rhombohedral Al$_{3}$CoO$_{6}$ (R3) by r2SCAN -> mass per unit volume 4.60 g/cm3, energy above the convex hull of competing phases 24 meV/atom, E$_{coh}$ 6.04 eV atom⁻¹
orthorhombic MoCs$_{2}$O$_{2}$F$_{4}$ (Imm2) by r2SCAN+rVV10 -> E$_{f}$ -2.83 eV atom⁻¹
monoclinic gadolinium borate (GdBO$_{3}$) (P2$_{1}$) by r2SCAN+rVV10 (remark: the magnetic order is undecided) -> magnetization M 1.40 Bohr magnetons per atom [experiment: GdBO3 (C2/c): saturation moment per atom 1.32 μB (powder, 2 K, magnetisation saturated in 9 T)]
tetragonal Al$_{4}$Pt$_{2}$Sc (P4/mmm) by PBE -> energy above the convex hull of competing phases 14 meV/atom
tetragonal Pt$_{2}$WV (I-4m2), spin polarization neglected by r2SCAN -> shear modulus 114 GPa, E-modulus 300 GPa
BaSm2ZnO5 (Pnma) by HSE06 (remark: 4f moments left out) -> magnetization M 0.00 Bohr magnetons per atom
Rb2AgH3 (P21/c) by r2SCAN -> magnetization M 0.00 Bohr magnetons per atom
Ga5P3Se3 (I212121) by HSE06 -> calculated lowest direct bandgap 2.00 eV, mass per unit volume 4.54 g/cm3